According to r2SCAN+rVV10, tetragonal CsHgClF2 (P4/mmm) has a volume of 22.4 Å³ per atom.
At the HSEsol level, tetragonal Cu6TaNbTe8 (P-4m2) shows a volume of 26.0 Å³ per atom.
According to r2SCAN+rVV10, rhombohedral LiVI3 (R-3) has a volume of 29.8 Å³ per atom.
According to r2SCAN+U, orthorhombic YbCrTeO6 (P21212) has a volume of 11.9 Å³ per atom.
In the lab, Na2BeF4 (P21/c) shows a volume of 12.51 Å³/atom (diffraction). According to r2SCAN0, tetragonal Na2BeF4 (I4/mmm) has a volume of 9.7 Å³ per atom.
Measurements on LiBeBO3 (P-1) find a volume of 8.54 Å³/atom (293 K, diffraction). At the r2SCAN level, orthorhombic LiBeBO3 (C2221) shows a volume of 7.0 Å³ per atom.
According to PBE, tetragonal BaPdF4 (I4/mcm) has a volume of 17.9 Å³ per atom.
At the r2SCAN level, triclinic Rh4Pt2Al7 (P-1) shows a volume of 14.2 Å³ per atom.
At the r2SCAN level, orthorhombic LuF3 (no spin) shows a volume of 11.6 Å³ per atom.
According to r2SCAN, tetragonal NiSiP2 (P-4m2) has a volume of 16.7 Å³ per atom.
According to r2SCAN+rVV10, tetragonal Cs2BaI4 (I-42d) has a volume of 46.7 Å³ per atom.
Experiment gives Cu2O (Pn-3m) a volume of 12.97 Å³/atom (diffraction). According to r2SCAN, Cu2O (Pn-3m) has a volume of 12.8 Å³ per atom.
At the r2SCAN level, tetragonal Ac2O2Te (I4/mmm) shows a volume of 24.7 Å³ per atom.
According to r2SCAN+rVV10, trigonal NaSnC3 (P-3m1) has a volume of 16.8 Å³ per atom.
At the r2SCAN+rVV10 level, half-Heusler LaPtBi shows a volume of 27.4 Å³ per atom.
According to r2SCAN, monoclinic CsPbBiF6 (C2/m) has a volume of 18.7 Å³ per atom.
According to r2SCAN, cubic Ba2WMoO6 (Fm-3m) (no spin) has a volume of 13.2 Å³ per atom.
According to r2SCAN, orthorhombic Ta2CrCAs (Cmcm) has a volume of 13.9 Å³ per atom.
According to PBE, cubic Ta3Os (Fm-3m) (no spin) has a volume of 16.9 Å³ per atom.
At the r2SCAN level, trigonal Na2Bi2Al2O7 (P-3) shows a volume of 15.2 Å³ per atom.
At the r2SCAN+rVV10 level, monoclinic IO3 (C2/m) shows a volume of 13.8 Å³ per atom.
According to rev-vdW-DF2, trigonal Tl2Se (P-3m1) has a volume of 32.7 Å³ per atom.
In experiments on LiGaS2 (Pna21), the volume is 19.90 Å³/atom (diffraction). At the r2SCAN+rVV10 level, tetragonal LiGaS2 (I-42d) shows a volume of 19.7 Å³ per atom.
According to r2SCAN0, RbB2F7 (Imm2) has a volume of 16.9 Å³ per atom.
According to r2SCAN+rVV10, triclinic Li3Lu2Cl9 (P1) has a volume of 22.2 Å³ per atom.
Experiment gives YbPb (P4/mmm) a volume of 28.72 Å³/atom (diffraction). According to r2SCAN, tetragonal YbPb (P4/mmm) has a volume of 28.3 Å³ per atom.
At the PBE level, hexagonal UTc2Sn (P63/mmc) shows a volume of 20.2 Å³ per atom.
At the r2SCAN+D4 level, monoclinic Ag2BiTeI3 (Pm) shows a volume of 35.5 Å³ per atom.
At the r2SCAN+U+rVV10 level, rhombohedral NbVCl6 (R3) shows a volume of 23.4 Å³ per atom.
According to r2SCAN, tetragonal ordered Cd0.5Zn0.5Se (P-4m2) has a volume of 25.6 Å³ per atom.
According to r2SCAN, monoclinic LaO(OH) (P21/m) has a volume of 13.4 Å³ per atom.
According to HSE06+D3, monoclinic ordered Zr0.5Ti0.5S2 (P2/m) has a volume of 19.6 Å³ per atom.